DFT results

## TiVO4 [Pmc21], lattice parameters set to NbVO4 values
DFT (r2SCAN) results
largest spin moment on one atom: 0.854 μB

## Cs2MnFeC6N6 [Fm-3m]
hybrid DFT (HSE06) results
largest spin moment on one atom: 4.564 μB

## KMoOsO6 [P312], on the lattice of KCrOsO6
DFT (LDA) results
largest spin moment on one atom: 1.083 μB

## VIn3O6 [R3], ferromagnetic (10-11) planes stacked antiferromagnetically
hybrid DFT (HSE06) results
largest spin moment on one atom: 1.843 μB

## K2BaMnV2O8 [P-3m1], -1% biaxial strain in the (11-20) plane
DFT (r2SCAN) results
largest spin moment on one atom: 4.444 μB
energy relative to the unstrained cell: 1.621 meV/atom
mean in-plane stress, positive in tension: -1.579 GPa

## NpI3 [P63/m]
hybrid DFT (HSE06) results
remark: not the ground state
largest spin moment on one atom: 3.984 μB

## BaCu3O4 [Cmmm]
hybrid DFT (HSE06) results
remark: doubtful
largest spin moment on one atom: 0.647 μB

## NiO [I4/mmm], 120° magnetic spiral
DFT (LDA) results
largest spin moment on one atom: 1.142 μB
expt.: NiO (Fm-3m): ordered moment = 1.94 μB (for Ni, at 2 K, by neutron diffraction, on a powder)

## FePtF6 [P-31c]
hybrid DFT (HSE06) results
largest spin moment on one atom: 4.226 μB

## CdGd3O [R-3m], -3% [0001] uniaxial strain, lateral dimensions fixed
HISS results
largest spin moment on one atom: 7.068 μB

## Ti2Hf2O7 [C2/m], lattice parameters set to Lu2Hf2O7 values
DFT (r2SCAN) results
largest spin moment on one atom: 0.908 μB
median energy of the optical transitions: 7.407 eV

## UPTe [I4/mmm]
HSE03 results
largest spin moment on one atom: 2.158 μB
expt.: ordered moment = 1.4 μB (UGeTe type, for U)

## MgV5O12 [C2], uniaxial [100] strain of -1%
r²SCAN+rVV10 results
largest spin moment on one atom: 2.008 μB

## TiOF [P41212]
hybrid DFT (HSE06) results
largest spin moment on one atom: 0.749 μB

## Co4P6N12S [I-43m]
DFT (r2SCAN) results
remark: not the ground state
largest spin moment on one atom: 2.589 μB

## CaGdIrPt [Amm2]
PBE0 results
largest spin moment on one atom: 6.909 μB

## SrCr2NiF8 [Cmmm]
hybrid DFT (HSE06) results
largest spin moment on one atom: 3.297 μB

## PuBr3-type NdBr3
HSE06+D3(BJ) results
largest spin moment on one atom: 2.849 μB

## KNaMnCl6 [C2], collinear up-up-down state
DFT (r2SCAN) results
largest spin moment on one atom: 2.899 μB
energy relative to the parallel start: -0.001 meV per Mn atom

## BaCr2O4 [I41/amd], lattice parameters set to BaMo2O4 values
DFT (r2SCAN) results
largest spin moment on one atom: 2.929 μB

## IrAuF6 [R-3]
DFT-PBEsol results
largest spin moment on one atom: 0.857 μB

## Mg2Mn4Se4TeS [Cm]
PBEsol+SOC results
largest spin moment on one atom: 4.322 μB
largest orbital moment on one atom, in size: 0.010 μB

## C12H24MnN6O2S4 [P21/c]
rVV10 results
largest spin moment on one atom: 4.229 μB

## CeHI2 [R3m]
HSE06+D3(BJ) results
largest spin moment on one atom: 0.980 μB

## Ta2VO6 [P42/mnm], +2% biaxial strain in the (100) plane
mBEEF results
remark: not the ground state
largest spin moment on one atom: 2.546 μB
energy relative to the unstrained cell: 8.502 meV/atom
mean in-plane stress, positive in tension: 5.851 GPa

## UPtGa5 [P4/mmm]
PBEsol+SOC results
remark: doubtful
largest spin moment on one atom: 0.484 μB
expt.: ordered moment = 0.24 μB (for U, neutron diffraction)

## CrGa [Fd-3m]
r²SCAN+SOC results
largest spin moment on one atom: 3.413 μB
largest orbital moment on one atom, in size: 0.010 μB

## LiFeI4 [P2/m], ferromagnetic (010) planes stacked antiferromagnetically
optB88-vdW+SOC results
largest spin moment on one atom: 3.370 μB
largest orbital moment on one atom, in size: 0.211 μB

## VNb2Cr2N5 [Imm2]
HSE12 results
largest spin moment on one atom: 2.471 μB

## Na2Mn3Cl8 [R-3m], parallel spin configuration
DFT (r2SCAN) results
largest spin moment on one atom: 4.461 μB

## SrCuCrS3 [Cmcm], spins parallel
hybrid DFT (HSE06) results
largest spin moment on one atom: 3.052 μB

## TlCrIO6 [C2], parallel spin configuration
Hartree-Fock results
largest spin moment on one atom: 2.173 μB